DFT results

TaNb2W13 (Amm2); MACE-MPA-0 (machine-learned potential); volume 16.4 Å3/atom
Sc3RhGa3Si2 (P-62m); DFT-r2SCAN; volume 16.8 Å3/atom
Mn3Co2 (C2/m); MEAM (force field); volume 11.6 Å3/atom
Sc6Co3As2P (C2); SevenNet-0 (machine-learned potential); volume 17.3 Å3/atom
Au2AgIn2Sn (P-4m2); DFT (LDA); volume 21.9 Å3/atom
Pt5Al (C2/m); SevenNet-l3i5 (machine-learned potential); volume 15.3 Å3/atom
Al3B2As5 (Imm2); DFT-PBEsol; volume 18.8 Å3/atom
MnV5B8 (C2); DFT-HSE06 (remark: doubtful); volume 8.4 Å3/atom
Zr8Cu2FeNi (P422); r2SCAN+rVV10; volume 18.5 Å3/atom
MgSc4Al5 (P4/mmm); PET-OMat-S (machine-learned potential); volume 19.4 Å3/atom
W7Ag (Cmmm); DFT-PBEsol; volume 15.8 Å3/atom
Sn3Ge3S4Te2 (Cm); DFT-PBEsol; volume 23.7 Å3/atom
GaAlP2 (P2/m); DFT-HSE06; volume 20.8 Å3/atom
KSnH (Ama2); PET-OMat-S+D3(BJ) (machine-learned potential); volume 26.5 Å3/atom
Ti3Co2Si3 (Cmcm); DFT-HSE06; volume 13.2 Å3/atom
ZrSi2 (P2_1/m); DFT-PBEsol; volume 16.3 Å3/atom; vs lab value: ZrSi2 (Cmcm): volume 16.79 Å³/atom (diffraction)
Co2P2O7 (C2/m); DFT-r2SCAN (remark: doubtful); volume 10.6 Å3/atom; vs lab value: volume 11.36 Å³/atom (298 K, diffraction)
GaAl2P3 (Cc); DFT-PBEsol; volume 20.4 Å3/atom
Ga4Te2SeS (Pm); rev-vdW-DF2; volume 27.2 Å3/atom
In4GaAs5 (I4/m); PET-MAD-S 1.6 (machine-learned potential); volume 22.2 Å3/atom
Ba2PtPd (P2_1/m); DFT-PBEsol; volume 28.4 Å3/atom
K4Pd2H6BrCl (Imm2); PET-OMat-S (machine-learned potential); volume 20.1 Å3/atom
CaLaAgTe3 (P2_1/m); DFT-r2SCAN; volume 31.9 Å3/atom
Al4In2PSb5 (Aem2); MACE-MPA-0+D3(BJ) (machine-learned potential); volume 28.9 Å3/atom
Nb5AlSn2 (I4/mcm); DFT-PBEsol; volume 18.1 Å3/atom
GaB3N3P (P3m1); DFT-r2SCAN; volume 8.7 Å3/atom
Ti6NO (P-31c); SevenNet-l3i5 (machine-learned potential); volume 13.9 Å3/atom
InBr3 (C2/m); rev-vdW-DF2; volume 31.6 Å3/atom; vs lab value: volume 30.33 Å³/atom (diffraction)
BaSr5ZrO8 (Immm); DFT-HSE06; volume 18.0 Å3/atom
Mg2Zr5ScRu4 (I4/mmm); DFT-r2SCAN; volume 18.6 Å3/atom
Mg2La2Sb2O (I4/mmm); DFT-HSE06; volume 23.2 Å3/atom
UMoB4 (Cmmm); DFT-r2SCAN (remark: doubtful); volume 10.6 Å3/atom